First-principles data

Li2SnPbI6 [P4/m] was studied in GGA-PBE, where its orientationally averaged effective hole mass (harmonic average) equals 0.159 m_e.
Within GGA-PBEsol, Co3PdPt3 [R3] (in the unit cell of Co3PdNi3) is found to have a mean density of states in a window of roughly ±0.2 eV centred on E_F of 1.048 states/eV per atom, a spin polarisation in the vicinity of the Fermi level of -13.33 % and a highest spin moment of any atom of 1.528 Bohr magnetons.
Within GGA-PBE, GeSi2O6 [C222] (remark: doubtful) is found to have an orientationally averaged effective hole mass (harmonic average) of 3.138 m_e.
Rb2MnVF8 [P2/c] was studied in PBE+U, where its unit-cell edge length a equals 7.826 Å, its b lattice parameter equals 6.289 Å, its c equals 11.12 Å and its cell angle beta (conventional cell) equals 134.3 degrees.
Within GGA-PBE, HfSnSi2O8 [I-4m2] (+1.5% shear deformation between [100] and [001]) is found to have a low-frequency dielectric constant of 12.4.
Pb2FeSi2O7 [P-421m] was studied in r2SCAN meta-GGA, where its highest spin moment of any atom equals 3.600 Bohr magnetons.
Within DFT-LDA, ZrGe2SiO8 [Immm] is found to have an energy relative to the ordered Cmm2 structure of 8.288 meV atom⁻¹.
TaNbO5 [I4mm] was studied in GGA-PBEsol, where its formation energy equals -2.66 eV/atom.
Within GGA-PBEsol, Li3Zr2Ir3B [R3m] (ε_[0001] = -1.5%, uniaxial) is found to have a unit-cell edge length a of 5.708 Å, a c of 13.07 Å, a ρ_calc of 10.68 g/cc, an average distance from each atom to its closest neighbor of 2.215 Å, a shortest Zr nearest-neighbour distance of 2.568 Å and a distance from Zr to its farthest first-shell neighbor of 2.898 Å.
A two-dimensional structure of HfTiSiGeTe8 was studied in HSE06 hybrid DFT (remark: doubtful), where its ionisation energy equals 5.08 eV.
copper (Cu) [Fm-3m] was studied in MS2, where its average volume per atom equals 11.1 A^3/atom. When it is measured, the volume is 11.81 Å³/atom (diffraction).
CsBiF4 [R-3m] (+2.25% shear strain between [0001] and [1-100]) was studied in r2SCAN meta-GGA, where its average distance from each atom to its closest neighbor equals 2.426 Å, its shortest Cs nearest-neighbour distance equals 2.923 Å and its distance from Cs to its farthest first-shell neighbor equals 2.966 Å.
Within GGA-PBE, monoclinic hafnium oxide [P2_1/c] (ε_[100] = +3%, uniaxial) (remark: doubtful) is found to have a shortest O nearest-neighbour distance of 2.073 Å.
BaCo2Bi2O [P4/mmm] (-1.5% biaxial strain in the (001) plane) was studied in GGA-PBE, where its net magnetic moment μ equals 0.57 Bohr magnetons per atom.
Cu3CSe [Pmmm] (ε_[100] = +1%, uniaxial) was studied in PBE+D3(BJ), where its mean density of states in a window of roughly ±0.2 eV centred on E_F equals 0.766 states/eV per atom.
Cd2SeSO8 [Amm2] (+1.6% (001) biaxial strain) was studied in GLLB-SC, where its calculated band gap equals 4.33 eV.
Within DFT-LDA, Cd2STe [R3m] is found to have an elastic stiffness c44 of 13.02 GPa, a polycrystalline Poisson's ratio ν (Hill average) of 0.362, a longitudinal wave velocity of the polycrystalline aggregate of 3.634 km s⁻¹, an aggregate shear-wave velocity V_S of 1.692 km s⁻¹ and a Debye temperature (elastic) of 185.1 K.
SrSnI2 [P-3m1] was studied in DFT-LDA, where its mean density of states in a window of roughly ±0.2 eV centred on E_F equals 0.746 states/eV per atom and its Fermi velocity averaged over the Fermi surface equals 3.643 10⁵ m/s.
fcc nickel was studied in DFT-LDA, where its mean density of states in a window of roughly ±0.2 eV centred on E_F equals 1.609 states/eV per atom, its Fermi velocity averaged over the Fermi surface equals 2.935 10⁵ m/s, its spin polarisation in the vicinity of the Fermi level equals -78.58 % and its highest spin moment of any atom equals 0.633 Bohr magnetons. In the lab, it shows an ordered moment of 0.6 μB (for Ni, reduced to saturation at 0 K).
Within r2SCAN meta-GGA, NiAl2 [P-3m1] is found to have a mean density of states in a window of roughly ±0.2 eV centred on E_F of 0.390 states/eV per atom.
HfWO5 [Pm] (-1.5% (100) biaxial strain) was studied in GGA-PBE, where its unit-cell edge length a equals 3.939 Å, its b lattice parameter equals 3.768 Å, its c equals 6.558 Å, its ρ_calc equals 7.628 g/cc, its average distance from each atom to its closest neighbor equals 1.897 Å and its shortest O nearest-neighbour distance equals 1.802 Å.
Within r2SCAN meta-GGA, Ti2Au3In3 [Amm2] is found to have a mean density of states in a window of roughly ±0.2 eV centred on E_F of 0.591 states/eV per atom.
TiMo [Cmmm] (+3.6% shear deformation between [100] and [010]) was studied in PET-MAD-S 1.6 (machine-learned potential) (remark: without LO-TO splitting), where its highest phonon wavenumber at q = 0 (without LO–TO splitting) equals 235 1/cm.
bismuth ferrite (BiFeO3) [R3m] (P = 12 GPa) was studied in GGA-PBEsol, where its mean density of states in a window of roughly ±0.2 eV centred on E_F equals 0.568 states/eV per atom and its spin polarisation in the vicinity of the Fermi level equals -69.35 %.
Within GGA-PBEsol, CaCdAsBr [P-6m2] (in the unit cell of CaCdAsCl) is found to have an elastic stiffness c44 of 7.41 GPa and a polycrystalline Poisson's ratio ν (Hill average) of 0.431.
berndtite (tin disulfide) [P-3m1] (-3% strain along [11-20], no Poisson relaxation) was studied in PBE+rVV10L, where its calculated smallest direct gap equals 1.821 eV. Measurements on unstrained SnS2 (P-3m1) find a smallest direct gap of 2.88 eV (optical measurement).
KPb2PBr2 [P-6m2] (at 2 GPa) was studied in HSE06@PBE, where its calculated band gap equals 0.36 eV.
MoO3 [Ama2] (on the lattice of CrO3) was studied in GGA-PBE (remark: doubtful), where its effective mass of electrons equals 5.52 m_e.
Within PET-MAD-S 1.6 (machine-learned potential), ZrZn3 [Pm-3m] is found to have a formation energy of -0.32 eV/atom.
Within r2SCAN meta-GGA, Na2CdSiO4 [C222_1] is found to have an average volume per atom of 14.1 A^3/atom.
Within PET-OMat-S+D3(BJ) (machine-learned potential), Na2CaSe2 [Ibam] (remark: without LO-TO splitting) is found to have a highest phonon wavenumber at q = 0 (without LO–TO splitting) of 280 1/cm.
Sc3InN4 [C2/m] (ε_biax = -1.5% in the (001) plane, all other strains zero) was studied in GGA-PBEsol, where its calculated smallest direct gap equals 0.874 eV.